Calculated properties

Sr2CaNBi (P4/mmm) was studied in PBEsol, where its energy of formation equals -1.00 eV/atom.
AuHSe (P-1) was studied in RPA@r2SCAN (remark: doubtful: it includes the strain energy of another functional's geometry), where its energy of formation equals 0.18 eV/atom.
InAl3P3As (P3m1) was studied in LDA (remark: doubtful: it includes the strain energy of another functional's geometry), where its energy of formation equals -0.45 eV/atom.
MgSc3N (Cmmm) was studied in BEEF-vdW, where its energy of formation equals -0.78 eV/atom.
ZrAgGe (zirconium silver germanide) (I4/mmm) was studied in SCAN (remark: doubtful: it includes the strain energy of another functional's geometry), where its energy of formation equals -0.57 eV/atom.
Mg4Zn4Se7Te (P3m1) was studied in PET-OMat-S (machine-learned potential), where its energy of formation equals -0.91 eV/atom.
the Li-Zr-Pt compound LiZrPt2 (P4/mmm) was studied in MACE-MPA-0 (machine-learned potential), where its energy of formation equals -0.92 eV/atom.
Within LDA, Cd3Zn4Te7 (cadmium zinc telluride) (Cm) (remark: doubtful: it includes the strain energy of another functional's geometry) is found to have an energy of formation of -0.35 eV/atom.
Nb4Mo3Ru (Pmmm) was studied in PBEsol, where its energy of formation equals -0.19 eV/atom.
Te2Se (P63mc) (initial structure: P63mc) was studied in HSE06+D3(BJ) (remark: doubtful: it includes the strain energy of another functional's geometry), where its energy of formation equals 0.09 eV/atom.
Within r2SCAN, the Mo-Pt-Ni compound MoPt4Ni3 (I4/mmm) is found to have an energy of formation of -0.16 eV/atom.
the Nb-Ag compound Nb2Ag (Fmmm) was studied in r2SCAN, where its energy of formation equals 0.09 eV/atom.
the Co-Au-Cu compound CoAu4Cu3 (P3m1) was studied in PBEsol, where its energy of formation equals 0.12 eV/atom.
Within rSCAN, CsIBr6 (R-3) is found to have an energy of formation of -0.65 eV/atom.
Within LDA, ZrPt2S3Se3 (P3m1) (remark: doubtful: it includes the strain energy of another functional's geometry) is found to have an energy of formation of -0.77 eV/atom.
K2In2S3Te (C2) was studied in PET-OMat-S (machine-learned potential), where its energy of formation equals -0.86 eV/atom.
CsRbPdGe2 (P-6m2) was studied in PET-OMat-S (machine-learned potential), where its energy of formation equals -0.11 eV/atom.
Sr2IrO4 (P4/mmm) was studied in PBEsol, where its energy of formation equals -1.96 eV/atom.
Within PBEsol, W2B3 (tungsten boride) (Imm2) is found to have an energy of formation of -0.35 eV/atom.
Within PBEsol, TlNbO4 (thallium niobium oxide) (P2/c) is found to have an energy of formation of -1.95 eV/atom.
the U-Co-Pt-Ga compound U2CoPtGa (Pmc21) was studied in PBEsol, where its energy of formation equals -0.32 eV/atom.
Within optB88-vdW, molybdenum diselenide (C2/m) (remark: doubtful: it includes the strain energy of another functional's geometry) is found to have an energy of formation of -0.56 eV/atom. Measurements on MoSe2 (P63/mmc) find a formation enthalpy of -234.2 kJ/mol, or -0.8091 eV/atom (powder, 298.15 K, fluorine-combustion calorimetry).
Within r2SCAN, the La-Y-Co compound LaYCo (Immm) (remark: doubtful: it includes the strain energy of another functional's geometry) is found to have an energy of formation of -0.03 eV/atom.
Within HSE06, the Ba-Sr-Pd compound BaSr3Pd (I4mm) is found to have an energy of formation of -0.34 eV/atom.